DFT results

orthorhombic InAlP₂ (indium aluminum phosphide) in Pmc2₁, (010) surface, film 13.8 angstroms in thickness
functional: r2SCAN
electron affinity: 3.8 eV

trigonal Ge₃Si₂C in P3m1, Al dopant on a Ge site (site 2 of 3), 16.7% Al doping
functional: PBE
density of states within about 0.4 eV of the Fermi level: 0.151 states/eV per atom

Al5GaSe3S3, sheet
functional: PBE
mean distance to the nearest neighbour: 2.375 Å
height between the outermost atoms: 5.055 Å
lattice constant a: 3.690 Å
mean distance from Ga to its 4 nearest neighbours: 2.433 Å
mean distance from Al to its 4 nearest neighbours: 2.453 Å

tetragonal Zn₅Se₄Te in I-4m2, Sb dopant on a Zn site (site 1 of 3), 10% Sb doping
functional: PBE
theoretical widest gap near the Fermi level: 0.650 eV
theoretical gap between filled and empty levels: 0.000 eV

cubic Hf₄C₃N in Pm-3m, neutral Hf vacancy (next to 6 C), calculated in a cell of 32 atoms
functional: r2SCAN
density of states within about 0.4 eV of the Fermi level: 0.226 states/eV per atom

monoclinic TiW₂ intermetallic in C2/m, (100) surface, film 3.9 angstroms in thickness
functional: PBE
density of states within about 0.2 eV of the Fermi level: 1.349 states/eV per atom

monoclinic NaOH in P21/m, (010) surface, 6.7 Å film
functional: HSE06@PBE
theoretical smallest direct gap: 4.398 eV

rhombohedral Sc₃InN₄ (scandium indium nitride) in R-3m, C dopant on a N site (next to 3 In and 3 Sc), substitution level 1/16
functional: PBEsol
substitution energy: 3.7 eV

In3GaPSb3 in Pmm2
functional: PBEsol
lattice constant a: 4.416 Å
lattice constant b: 4.425 Å
lattice constant c: 12.54 Å

tetragonal MgCuAs (magnesium copper arsenide) in P4/nmm
functional: PBE
lattice constant a: 4.010 Å
lattice constant c: 6.312 Å
density: 5.327 g/cm³
mean distance to the nearest neighbour: 2.610 Å
shortest distance between two atoms: 2.571 Å
measured: a = 3.953, c = 6.225 Å (C38)

rhombohedral In₂PSb in R3m, Si dopant on an In site (next to 3 P and 1 Sb), substitution level 1/14
functional: PBE
density of states within about 0.4 eV of the Fermi level: 0.135 states/eV per atom

PdPt3Ge4 in Pm
functional: PBEsol
volume: 16 Å³/atom

stishovite (SiO₂), (001) surface, film 6.7 angstroms in thickness
functional: PBE
ionization potential: 6.9 eV
measured: SiO2 (amorphous): ionisation energy = 9.4 eV

tetragonal GeS₂ in P4₂/nmc, 2D form, 4L
functional: r²SCAN+rVV10
theoretical band gap: 1.5 eV
measured: bulk GeS2 (phase not stated): band gap = 3.4 eV

cubic TiNbCo₄ intermetallic in F-43m, neutral interstitial H, 24-atom supercell, elemental reference states
functional: PBE
formation energy: 0.2 eV

2H graphite (C), 2D form, 1-layer slab
functional: r²SCAN+rVV10
work function: 4.3 eV
measured: C (graphene, P63/mmc): work function = 4.34 eV (monolayer, film)